Mg6PtIn2 (P-62m) by MACE-MPA-0 (machine-learned potential) => bulk modulus K 41 GPa
Mn2FeB2 (Cmmm, No. 65) by r²SCAN => electronic density of states near the Fermi level (within about 0.2 eV) 0.402 states/eV per atom, spin polarisation near the Fermi level -0.03 %, maximum atom-resolved spin moment 2.628 μ_B
SrMgCu2Ga2 (P-3m1, No. 164) by r²SCAN => electronic density of states near the Fermi level (within about 0.2 eV) 0.347 states/eV per atom, Drude plasma energy ħω_p averaged over directions 5.354 eV, in-plane Drude plasma frequency 6.444 eV, ωp ∥ c 1.716 eV, ρ0λ averaged over transport directions 14.48 10⁻¹⁶ Ω m², basal-plane resistivity scaling figure of merit (ρ0λ) 10.25 10⁻¹⁶ Ω m²
Sn7Ge (I-42m) by vdW-DF3-opt2 => volume 26.8 Å³ per atom
Si3Ge7 (R3m, No. 160), (0001) biaxial strain, ε = -1% by PBEsol => volume 21.5 Å³ per atom
Zr2TaVN4 (P3m1) by PBEsol+DMFT (remark: doubtful: differences from other cells or methods may come from unequal k-meshes, smearings or other settings) => QP mass enhancement 1.190
CuAu2BiSe4 (I-42m, No. 121) by SevenNet-0 (machine-learned potential) (remark: doubtful: the cell and its end members may not have kept one structure) => ΔE_mix vs. I-42m Cu3BiSe4 and I-42m Au3BiSe4 -9.657 meV per atom
Cd6S3Se2Te (C2/m) by TM (remark: doubtful: it includes the strain energy of another functional's geometry) => ΔHf -0.50 eV/atom
AlHf2Ti (P4/mmm), on the lattice of HgHf2Ti by TASK => electronic density of states near the Fermi level (within about 0.2 eV) 0.961 states/eV per atom, mean Fermi velocity ⟨vF⟩ 3.402 10⁵ m/s
Al4SnO8 (C2/m) by r²SCAN => average distance from the Al site to the atoms in its nearest-neighbour shell 1.871 Å
Rb2LiLuF6 (Fm-3m, No. 225) by PBEsol => bulk modulus K 43 GPa
SnSi7 (I-42m, No. 121), same cell size and shape as GeSi7 by mTASK => computed bandgap energy 0.88 eV
chalcostibite copper antimony disulfide (Pnma, No. 62), ε_[100] = +3.6%, uniaxial by TPSSh => computed minimum direct energy gap 1.471 eV; vs measured: unstrained CuSbS2 (orthorhombic chalcostibite, Pnma): smallest direct gap = 1.41 eV (powder, UV-VIS-NIR diffuse reflectance)
Cs2KLa3Se6 (C2/m, No. 12) by PET-MAD-S 1.6 (machine-learned potential) => bulk modulus K 35 GPa
Al6P2AsSb3 (P3m1) by PET-OMat-S (machine-learned potential) => lowest zone-centre optic mode frequency (negative when imaginary) 36.18 cm-1, isotropic average of the lattice thermal conductivity tensor at 300 K 16.35 W/m·K, lattice thermal conductivity perpendicular to the c axis at 300 K 19.66 W/m·K, c-axis lattice thermal conductivity at 300 K 9.714 W/m·K, orientation-averaged phonon thermal conductivity at 300 K for isotopically pure material 16.50 W/m·K
Sr4As2ClBr (P2/m, No. 10), +2% equibiaxial strain in (100), other strain components zero by r²SCAN => εs 15.3